Computed values

Q: What does DFT-LDA give for Na2FeC5N6H4O3 (Pnnm) (-2% equibiaxial strain in (001))?
A: The computed E_g (direct) is 2.297 eV.
Experiment gives unstrained Na2FeC5N6H4O3 (Pnnm) an optical gap of 2.5 eV (single crystal, along c, 100 K, polarized absorption).

Task: estimate the HSE06 hybrid DFT result for O4SiSn (P312) ((0001) in-plane biaxial strain of +3%, no out-of-plane cell relaxation).
Answer: computed E_g (direct) 3.793 eV

Q: What does mBJ give for HfNO2Sc (I212121) ((001) in-plane biaxial strain of +2%, no out-of-plane cell relaxation)?
A: The computed E_g (direct) is 3.700 eV.

Task: estimate the revTPSS result for C5FeO5 (C2/c) (P = 4.5 GPa).
Answer: computed E_g (direct) 3.578 eV

Q: What does TASK give for GeH3Cl (Cmc21)?
A: The computed E_g (direct) is 6.907 eV.

Q: What does LAK give for Pb4CdS3Se2 (R3m) (+1.5% biaxial strain in the (11-20) plane)?
A: The computed E_g (direct) is 1.355 eV.

Task: estimate the DD-r2SCANH result for BaGa2Se4 (Cccm).
Answer: computed E_g (direct) 3.386 eV

Task: estimate the HSE06 hybrid DFT result for BaSeSr3Te3 (Amm2) ((010) in-plane biaxial strain of +2%, no out-of-plane cell relaxation).
Answer: computed E_g (direct) 2.554 eV, hole eff. mass (directional harmonic avg.) 0.431 m_0, strain energy E_s 7.927 meV/atom and half-trace of the in-plane stress tensor (compression negative) 1.634 GPa

Task: estimate the DFT-LDA result for C23H6F10O2S2 (P-1).
Answer: computed E_g (direct) 1.385 eV

Task: estimate the mBJ result for SiGe4 (R-3m) (at 4.5 GPa).
Answer: computed E_g (direct) 1.165 eV
In experiments on Si0.2Ge0.8 (hexagonal (lonsdaleite, 2H) random alloy, P63/mmc), the band gap is 0.57 eV (nanostructure, 4 K, photoluminescence).

Task: estimate the vdW-DF2 result for Pb5Se6Zn (C2/m) (uniaxial ε_[001] = +3%, ε_⊥ = 0).
Answer: computed E_g (direct) 0.897 eV

Task: estimate the TASK result for BeSnTe4Tl2 (Fmm2).
Answer: computed E_g (direct) 0.606 eV

Task: estimate the OFR2 result for AgS2Sc (P3m1).
Answer: computed E_g (direct) 2.047 eV

Task: estimate the HSE06+D3 result for xenon (P63/mmc) (P = 1.5 GPa).
Answer: computed E_g (direct) 7.488 eV and hole eff. mass (directional harmonic avg.) 1.206 m_0
In the lab, Xe (Fm-3m) at ambient pressure shows a band gap of 9.3 eV (exciton series limit in absorption and reflection).

Q: What does MS1 give for Pb4SeTe4Zn (Imm2)?
A: The computed E_g (direct) is 0.721 eV.

Task: estimate the PBE0-1/3 result for Cd5SSe5Zn (P3m1) ((0001) in-plane biaxial strain of -3%, no out-of-plane cell relaxation).
Answer: computed E_g (direct) 2.841 eV

Task: estimate the r2SCAN+rVV10 result for GeAs2Te4 (R-3m) (+0.5% biaxial strain in the (0001) plane).
Answer: computed E_g (direct) 0.292 eV

Q: What does HSE06 hybrid DFT give for HfSn2S5Se (Cm)?
A: The computed E_g (direct) is 1.836 eV.

Q: What does rev-vdW-DF2 give for InSe3Y (R3m)?
A: The computed E_g (direct) is 0.689 eV.

Task: estimate the HSE06 hybrid DFT result for HfSe2Te2Zr (P2/m) (under uniaxial strain of -1.5% in the [100] direction) (remark: doubtful: the gap is so narrow that the bands may be crossed or inverted).
Answer: computed E_g (direct) 0.364 eV

Q: What does MS-PBEl give for HfRb4S4 (I-42m)?
A: The computed E_g (direct) is 3.145 eV.

Task: estimate the HSE06+D3 result for Ga8S3Se5 (P3m1) (P = 1 GPa).
Answer: computed E_g (direct) 2.030 eV

Task: estimate the HSE06 hybrid DFT result for AsGa4In3P6 (Cm) (-2.25% equibiaxial strain in (100)).
Answer: computed E_g (direct) 1.901 eV

Task: estimate the HSE06+D3(BJ) result for BCl5GeH3PPb (P21/m) (P = 1 GPa).
Answer: computed E_g (direct) 1.883 eV